First-principles data

At the DFT-r2SCAN level, tetragonal MgAu14Al in P4/mmm shows an a-axis length of 5.830 Å and a cell parameter along the c axis of 8.121 Å. According to DFT-r2SCAN, Cd substituting for In in monoclinic InGa4AlP6 in C2 (substituted fraction x = 1/4) has an a-axis length of 5.531 Å, a unit-cell parameter b of 16.56 Å, a cell parameter along the c axis of 5.531 Å, a ⟨d⟩ from the doped site to its 4 NNs of 2.509 Å and a volume change per atom of -0.155 %. At the DFT-r2SCAN level, N substituting for C (site 6 of 6) in trigonal Ta2NbSi3C6 in P3m1 (substituted fraction x = 1/24) shows an a-axis length of 3.204 Å, a cell parameter along the c axis of 16.40 Å, a ⟨d⟩ from the doped site to its 4 NNs of 1.977 Å and a volume change per atom of -0.444 %. In the lab, BaSi2 (Pnma) shows a = 8.92, b = 6.75, c = 11.57 Å (diffraction, on the paper's own axes). According to DFT-HSE06, orthorhombic BaSi2 in Pnma has an a-axis length of 9.026 Å, a unit-cell parameter b of 6.724 Å and a cell parameter along the c axis of 11.54 Å. At the DFT-r2SCAN level, Ag substituting for Zn in wurtzite ZnSe in P63mc (substituted fraction x = 1/18) shows an a-axis length of 4.006 Å, a cell parameter along the c axis of 6.597 Å, a ⟨d⟩ from the doped site to its 4 NNs of 2.584 Å and a volume change per atom of 0.742 %. According to DFT-r2SCAN, Zn substituting for Cu in cubic ScCu4Sn in F-43m (substituted fraction x = 1/16) has an a-axis length of 7.077 Å, a ⟨d⟩ from the doped site to its 6 NNs of 2.493 Å and a volume change per atom of 1.129 %. At the DFT-r2SCAN level, Zr substituting for Hf (next to 6 Au and 4 Rh) in tetragonal Hf2RhAu3 in P4mm (substituted fraction x = 1/8) shows an a-axis length of 3.502 Å, a cell parameter along the c axis of 8.712 Å, a ⟨d⟩ from the doped site to its 10 NNs of 2.878 Å and a volume change per atom of 0.258 %. At the DFT-PBEsol level, rhombohedral CoNiCu4 in R-3m shows an a-axis length of 3.821 Å, a cell parameter along the c axis of 18.73 Å, a theoretical density of 7.822 g/cm^3, a mean nearest-neighbor separation of 2.337 Å and a closest atom–atom distance of 2.336 Å. At the DFT-PBEsol level, Ni8Al in I4/mmm shows an a-axis length of 7.388 Å, a cell parameter along the c axis of 3.491 Å, a theoretical density of 8.653 g/cm^3, a mean nearest-neighbor separation of 2.444 Å and a closest atom–atom distance of 2.439 Å. At the DFT-r2SCAN level, monoclinic Ga7AlN6P2 in Pm shows an a-axis length of 5.455 Å, a unit-cell parameter b of 6.661 Å and a cell parameter along the c axis of 5.826 Å. At the DFT-PBEsol level, P substituting for O (site 1 of 3) in monoclinic WAlO4 in C2/m (dopant: P, 6.25%) shows an a-axis length of 9.750 Å, a unit-cell parameter b of 5.698 Å, a cell parameter along the c axis of 4.875 Å, a ⟨d⟩ from the doped site to its 3 NNs of 2.307 Å and a volume change per atom of 12.37 %. At the DFT-PBEsol level, CuMnGaS3 in P1 shows an a-axis length of 3.713 Å, a unit-cell parameter b of 5.368 Å and a cell parameter along the c axis of 6.520 Å. When PrNi4Cd (F-43m) is measured, a = 7.129 Å (X-ray diffraction). At the DFT-PBEsol level, PrNi4Cd in F-43m shows an a-axis length of 6.955 Å. According to DFT-r2SCAN, Sb substituting for As (site 1 of 2) in monoclinic B5N3As2 in Cm (substituted fraction x = 1/6) has an a-axis length of 9.632 Å, a unit-cell parameter b of 2.927 Å, a cell parameter along the c axis of 7.225 Å, a ⟨d⟩ from the doped site to its 4 NNs of 2.112 Å and a volume change per atom of 2.742 %. According to DFT-PBEsol, Gd substituting for Ti in tausonite (SrTiO3) (substituted fraction x = 1/8) has an a-axis length of 3.945 Å, a ⟨d⟩ from the doped site to its 6 NNs of 2.096 Å and a volume change per atom of 4.226 %. According to DFT-HSE06, NaHf2VF11 in C2/m has an a-axis length of 9.178 Å, a unit-cell parameter b of 6.795 Å and a cell parameter along the c axis of 7.775 Å.